When CdZnSe2 [P3m1] is calculated with LDA, the volume per atom is 24.6 A^3/atom.
We ran LDA on the (001) surface of diamond-cubic Ge [Fd-3m] (4.3 Å film, hydrogen-capped) and found that its VBM depth below vacuum is 5.60 eV.
As measured, Ga2AlN3 (alloy, P63mc) has a band gap of 4.09 eV (film, photoluminescence peak). When Ga2AlN3 [I-4m2] is calculated with TASK, the computed largest energy gap near the Fermi level is 3.713 eV and the computed occupied-unoccupied gap is 3.713 eV.
When an Al-on-Si substitution (Al_Si) in rhombohedral ZnSiN2 [R3m, #160] (1 in 7) is calculated with PBEsol, the substitution energy E_sub is -0.60 eV.